Simulation summary

trigonal MgCd₂ZnS₄ (P3m1), uniaxially strained by -1.2% along [112̄0] | PET-MAD-S 1.6 (machine-learned potential) | volume 23.1 Å³ per atom
monoclinic Mn₃NiCu₂Al₆ (P2/m) | DFT (PBE) | volume 13.0 Å³ per atom
orthorhombic HfSiO₄ (Pmc2₁) | DFT (PBE) | volume 20.3 Å³ per atom; vs experimental value: HfSiO4 (I41/amd): volume 10.73 Å³/atom (diffraction)
MnFePt6 (P4/mmm), +1.6% biaxial strain in the (100) plane | DFT (PBEsol) | volume 14.6 Å³ per atom
tetragonal BaSe₃ (P4̄2₁m), uniaxially strained by -1.5% along [100] | DFT (LDA) | volume 26.0 Å³ per atom; vs experimental value: unstrained BaSe3 (P-421m): volume 28.15 Å³/atom (diffraction)
orthorhombic W₃Ge₂Si₄ (Fmm2), -1.6% biaxial strain parallel to (010) | DFT (r2SCAN) | volume 13.6 Å³ per atom
monoclinic Co₂NiSn₂S₂ (C2/m), -2.25% biaxial strain parallel to (001) | DFT (PBE) | volume 15.7 Å³ per atom
orthorhombic AuAg₉In₂ (Cmmm), external pressure of 6 GPa | DFT (PBE) | volume 17.5 Å³ per atom
trigonal CdZn₂Se₃ (P3m1) | PET-MAD-S 1.6 (machine-learned potential) | volume 24.7 Å³ per atom
rhombohedral NaCuCl₂ (R3̄m) | DFT (r2SCAN) | volume 18.8 Å³ per atom
SnGe2O6 (C2) | DFT (r2SCAN) | volume 14.7 Å³ per atom
defect chalcopyrite CdIn2Te4 (I-4) | WC | volume 34.2 Å³ per atom; vs experimental value: volume 34.10 Å³/atom (diffraction)
trigonal LaEuO₃ (P3m1) | DFT (PBEsol) | volume 15.0 Å³ per atom
monoclinic CdNiCl₄ (C2/m), uniaxially strained by -2.4% along [010] | rVV10 | volume 22.3 Å³ per atom
hexagonal Sb₂TlP₃ (P6̄m2) | DFT (PBEsol) | volume 27.2 Å³ per atom
orthorhombic IrCo₅ (Cmmm) | DFT (PBEsol) | volume 11.0 Å³ per atom
hexagonal CdZn (P6̄m2) | DFT (PBE) | volume 18.8 Å³ per atom
tetragonal Zr₂N₂O (I4/mmm), external pressure of 4.5 GPa | DFT (LDA) | volume 16.8 Å³ per atom
cubic In₄SbP₃ (P4̄3m), +1.6% biaxial strain parallel to (001) | GFN1-xTB (tight binding) | volume 28.5 Å³ per atom
monoclinic In₂GaAlSb₄ (Pm), -1.6% biaxial strain parallel to (100) | PET-OMAD-S (machine-learned potential) | volume 31.1 Å³ per atom
orthorhombic SrCd₂O₃ (Cmmm) | DFT (PBEsol) | volume 16.1 Å³ per atom
tetragonal GeSi₂C₃ (I4̄m2) | DFT (PBE) | volume 11.1 Å³ per atom
tetragonal FePd₂PtNi₄ (P4mm), uniaxially strained by +1.5% along [001] | DFT (PBE) | volume 12.9 Å³ per atom
GaAl2P3 (P3m1), -2.4% biaxial strain in the (0001) plane | GFN1-xTB (tight binding) | volume 21.0 Å³ per atom